First-principles data

Within r2SCAN+U+rVV10 shifted to the HSE06 gap, Rb3NaV2Cl9 in C2/m is found to have a 589 nm refractive index along an indicatrix axis inclined at 41° to a of 1.57, a refractive index (589 nm, 41° from c) of 1.83 and a refractive index at 589 nm for light polarized along b of 1.84.
Within r2SCAN+rVV10 shifted to the HSE06 gap, FrCuPuS3 in Cmcm is found to have an absorption coefficient at 589 nm from direct transitions of 17 per μm.
An O substitutional on N in β-ZrNBr (growth conditions giving the lowest defect formation energy) was studied in r2SCAN+rVV10 with HSE06 band edges (remark: further charges may be stable), where its defect formation energy at mid-gap equals -1.04 eV.
Within r2SCAN with spin–orbit coupling, Zn2FeAl3O8 in R-3m is found to have a m_orb(Fe) for M ∥ c of 0.015 μ_B and a Fe orbital moment for magnetization along the a axis of 0.015 μ_B.
Measurements on RbCuZrSe3 (Cmcm) find a band gap of 0.95 eV (diffuse reflectance). Within G0W0 from PBE, orthorhombic RbCuZrSe₃ in Cmcm, #63 (at the r2SCAN+rVV10 geometry) is found to have a calculated smallest direct band-gap energy Eg,dir of 1.18 eV.
Gd(NO3)(OH)2 in P21 was studied in r2SCAN+rVV10, where its rms vibrational amplitude of Gd in the a direction at 298 K equals 0.073 Å, its Gd rms displacement from equilibrium along b, ⟨u_b²⟩^(1/2), at 298 K equals 0.065 Å, its u_rms of Gd along c at 298 K equals 0.088 Å, its rms vibrational amplitude of N in the a direction at 298 K equals 0.109 Å, its N rms displacement from equilibrium along b, ⟨u_b²⟩^(1/2), at 298 K equals 0.101 Å and its u_rms of N along c at 298 K equals 0.087 Å.
The 197Au Mössbauer spectrum of PuRh2Au in P4/mmm was studied in r²SCAN, where its Mössbauer quadrupole splitting of gold equals -1.80 mm/s, its gold electric field gradient (Vzz) equals -17.0 ×10²¹ V/m² and its ηQ(Au) equals 0.00.
Within r²SCAN, the WSe₂ monolayer/ScO₀.₉₁N₀.₃₉ interface (remark: a learned potential made the glass; this method failed its lab check) is found to have a gate insulator density ρ_ins of 3.646 g cm⁻³ and an insulator's high-frequency relative permittivity ε∞ of 5.119.